Calculated properties

When MoS2 (P63/mmc) at ambient pressure is measured, the volume is 17.73 Å³/atom (diffraction).
Task: estimate the rev-vdW-DF2 result for molybdenite (molybdenum(IV) sulfide) [No. 194] (at 2 GPa).
Answer: V/N 17.2 Å³ per atom

Q: What does HSE06 give for Li2Ba2BiSb [Imma] (-2% biaxial strain in the (001) plane)?
A: The V/N is 31.0 Å³ per atom.

Task: estimate the PBEsol result for Si5Te6 [C2/m].
Answer: V/N 24.3 Å³ per atom

Task: estimate the PBEsol result for SmHO2 [P21/m].
Answer: V/N 11.6 Å³ per atom

Task: estimate the SevenNet-l3i5 (machine-learned potential) result for Ti2FePt [No. 123] (remark: doubtful: it relaxed to a cell whose proportions differ from the given one's by over 8%).
Answer: V/N 14.4 Å³ per atom

Task: estimate the Stillinger-Weber (force field) result for Hg2Zn4S3Se3 [No. 156].
Answer: V/N 23.0 Å³ per atom

Task: estimate the HSE06 result for Sr3Ga3Ge2TaO14 [No. 150] (biaxially strained by +3% in the (0001) plane).
Answer: V/N 14.2 Å³ per atom

Task: estimate the PBEsol result for PtPdNi5 [No. 44].
Answer: V/N 11.8 Å³ per atom

Q: What does r2SCAN give for Hf4Pt4Zn3Cd [P-1]?
A: The V/N is 17.4 Å³ per atom.

Task: estimate the HSE06 result for Ca5PdAg4 [No. 123] ([100] axis strained uniaxially by +0.5%).
Answer: V/N 25.5 Å³ per atom

Q: What does r2SCAN give for U2W [No. 139]?
A: The V/N is 18.9 Å³ per atom.

Task: estimate the r2SCAN result for AgCuIn [P-6m2].
Answer: V/N 17.1 Å³ per atom

Q: What does PBEsol give for B2Al10AsP7Sb4 [Cm]?
A: The V/N is 22.1 Å³ per atom.

When Pd2Ga (Pnma) is measured, the volume is 14.54 Å³/atom (diffraction).
Q: What does PET-MAD-S 1.6 (machine-learned potential) give for Pd2Ga [No. 140]?
A: The V/N is 15.0 Å³ per atom.

Task: estimate the PBEsol result for CdHgZn2Se4 [No. 6].
Answer: V/N 25.3 Å³ per atom

Task: estimate the PET-OMat-S (machine-learned potential) result for HfCo5 [F-43m].
Answer: V/N 12.6 Å³ per atom

Task: estimate the PBEsol result for NaAuSe [No. 67].
Answer: V/N 25.8 Å³ per atom

Task: estimate the PBEsol result for Cu6Hf2TaAs6 [No. 162].
Answer: V/N 16.4 Å³ per atom

Task: estimate the PET-OMat-S (machine-learned potential) result for MgLi2SiS4 [No. 39].
Answer: V/N 21.0 Å³ per atom

Task: estimate the r2SCAN result for TiV3Co4Si4 [Pm].
Answer: V/N 12.0 Å³ per atom

Task: estimate the HSE12s result for Sr2Pd4ZnPb3 [No. 115].
Answer: V/N 24.0 Å³ per atom

Q: What does r2SCAN give for V4Mn4Co [No. 139] (remark: doubtful)?
A: The V/N is 13.0 Å³ per atom.

Q: What does PBEsol give for GaInCr2O8 [P-3m1]?
A: The V/N is 14.7 Å³ per atom.

Task: estimate the PBEsol result for Ca2GaNbO6 [I4/m].
Answer: V/N 11.5 Å³ per atom